compound	symmetry	theory	calculated Eg [eV]	experiment
Ag7Mg(P2O7)4	C2	hybrid DFT (HSE06)	1.99	-
triclinic Bi15Sc16NbO48	P1	hybrid DFT (HSE06)	1.64	-
tetragonal Na2Ga7Ge	P-4m2	r2SCAN+rVV10	0.00	-
tetragonal Hf4TiN4	I4/m	DFT (r2SCAN)	0.00	-
rhombohedral LaSc15In16O48	R3	r2SCANh	4.58	-
orthorhombic ordered CdTe0.75Se0.25	Pmm2	G0W0 with spin-orbit coupling	1.39	-
monoclinic MnSiO3	C2/c	hybrid DFT (HSE06)	4.19	-
tetragonal Sr3Cu2Sc2O5S2	I4/mmm	DD-r2SCANH with spin-orbit coupling	3.69	band gap = 3.14 eV (undoped)
Ba3V2O8	R-3m	hybrid DFT (HSE06)	5.38	band gap = 3.8 eV (powder, diffuse reflectance)
monoclinic SnGeS3	P2_1/c	hybrid DFT (HSE06)	2.17	band gap = 2.23 eV
Al4C2SeS	P3m1	hybrid DFT (HSE06)	3.37	-
monoclinic Cu2In2SeS3	C2	hybrid DFT (HSE06)	1.09	CuInS1.5Se0.5 (alloy, I-42d): band gap = 1.3 eV (film, spray pyrolysis)